Computed values

crystal & space group & system & method & remark & result & experimental value \\
\hline
GaAl$_{2}$ & No. 15 & neutral aluminum-on-gallium antisite, simulation box of 36 atoms & DFT-LDA & - & density of states within about 0.4 eV of the Fermi level 0.413 states/eV per atom & - \\
Na4Cu2Ti2S7Cl & Pmm2 & middle pair & DFT (PBEsol) & - & density of states within about 0.4 eV of the Fermi level 0.452 states/eV per atom & - \\
Co$_{2}$AlFe & No. 123 & - & DFT (PBEsol) & - & density of states within about 0.4 eV of the Fermi level 0.541 states/eV per atom; spin polarisation near the Fermi level -6.09 %; largest spin moment on one atom 2.712 μB & CoFe0.5Al0.5 (Pm-3m): ordered moment = 2.68 μB (film, 10 nm, for Fe, 300 K, XMCD sum rules) \\
Pd$_{6}$Bi$_{3}$SbSe$_{4}$ & No. 8 & - & r2SCAN meta-GGA & - & density of states within about 0.4 eV of the Fermi level 0.313 states/eV per atom & - \\
ScMnO$_{3}$ & No. 185 & - & DFT-LDA & - & density of states within about 0.4 eV of the Fermi level 0.160 states/eV per atom; spin polarisation near the Fermi level -11.97 %; largest spin moment on one atom 3.401 μB & ordered moment = 4 μB (hexagonal YMnO3 type, for Mn, approximate, neutron diffraction) \\
Mn$_{3}$Si (trimanganese silicide) & No. 225 & neutral vacancy on the manganese sublattice (next to 4 Mn and 4 Si), simulation box of 32 atoms & DFT (PBE) & doubtful & density of states within about 0.4 eV of the Fermi level 0.779 states/eV per atom; spin polarisation near the Fermi level 83.80 %; net spin moment of the cell 7.021 μB; largest spin moment on one atom 2.631 μB & - \\
Li$_{2}$IrOsO$_{6}$ & No. 148 & neutral vacancy on the iridium sublattice, simulation box of 40 atoms & DFT (PBE) & - & density of states within about 0.4 eV of the Fermi level 0.451 states/eV per atom & - \\
Mo$_{5}$B$_{2}$Si T2 phase & - & substitutional chromium impurity at the molybdenum site (4-fold site), doped with 10% chromium & RPBE & - & density of states within about 0.4 eV of the Fermi level 0.661 states/eV per atom & - \\
Ti$_{4}$Si$_{3}$Ge & No. 69 & substitutional aluminum impurity at the silicon site (next to 4 Si and 8 Ti), doped with 16.7% aluminum & DFT (PBE) & - & density of states within about 0.4 eV of the Fermi level 0.627 states/eV per atom & - \\
Bi$_{2}$InSbTe$_{6}$ & No. 8 & neutral tellurium-on-bismuth antisite (site 1 of 2), simulation box of 30 atoms & PBE+D3(BJ) & - & density of states within about 0.4 eV of the Fermi level 0.243 states/eV per atom & - \\
Ni$_{4}$Bi$_{3}$AsP$_{4}$ & No. 1 & - & DFT (PBEsol) & - & density of states within about 0.4 eV of the Fermi level 0.411 states/eV per atom; energy of mixing from NiAsP and NiBiP in the Pca21 structure 33.99 meV/atom & - \\
Zr6AlSn & Pm-3 & Ge substituting for Al, 1 in 4 & DFT-LDA & - & density of states within about 0.4 eV of the Fermi level 1.234 states/eV per atom & - \\
WTi$_{4}$C$_{5}$ & No. 166 & - & DFT (PBEsol) & - & density of states within about 0.4 eV of the Fermi level 0.257 states/eV per atom & - \\
Ti$_{2}$SiGe & No. 6 & neutral vacancy on the silicon sublattice (site 4 of 4), simulation box of 32 atoms & DFT (PBEsol) & - & density of states within about 0.4 eV of the Fermi level 0.671 states/eV per atom & - \\
rock-salt indium nitride & - & neutral interstitial oxygen atom, simulation box of 32 atoms & DFT (PBEsol) & - & density of states within about 0.4 eV of the Fermi level 0.017 states/eV per atom & - \\
TaSiC$_{2}$ & No. 156 & substitutional indium impurity at the tantalum site (site 1 of 4), substituted fraction x = 1/12 & DFT (PBEsol) & doubtful: the average over energy may be far from the value at the Fermi level itself, and can even change the other way & density of states within about 0.4 eV of the Fermi level 0.206 states/eV per atom & - \\
PbSiGe$_{2}$ & No. 160 & - & r2SCAN meta-GGA & - & density of states within about 0.4 eV of the Fermi level 0.118 states/eV per atom & - \\
Pt$_{10}$In$_{2}$AsP & No. 47 & neutral phosphorus-on-indium antisite, simulation box of 28 atoms & optB88-vdW & - & density of states within about 0.4 eV of the Fermi level 0.319 states/eV per atom & - \\
Si$_{2}$Ge$_{3}$C$_{7}$ & No. 8 & - & DFT (PBEsol) & - & density of states within about 0.4 eV of the Fermi level 0.135 states/eV per atom & - \\
monoclinic Mo2TiWTe8 & #8 & - & r2SCAN meta-GGA & - & density of states within about 0.4 eV of the Fermi level 0.343 states/eV per atom & - \\
β′-ZnAg & No. 221 & neutral interstitial boron atom, simulation box of 32 atoms & r2SCAN meta-GGA & - & density of states within about 0.4 eV of the Fermi level 0.248 states/eV per atom & - \\
Sn$_{2}$WMoS$_{8}$ & No. 25 & - & optB88-vdW & - & density of states within about 0.4 eV of the Fermi level 0.372 states/eV per atom & - \\
CdMg$_{4}$SeTe$_{4}$ & No. 166 & substitutional antimony impurity at the magnesium site (next to 6 Te), doped with 25% antimony & optB86b-vdW & - & density of states within about 0.4 eV of the Fermi level 0.197 states/eV per atom & - \\
NiPt & R-3m & Fe substituting for Pt, 1 in 16 & DFT-LDA & - & density of states within about 0.4 eV of the Fermi level 1.392 states/eV per atom; spin polarisation near the Fermi level -40.77 %; net spin moment of the cell 16.74 μB; largest spin moment on one atom 2.615 μB & - \\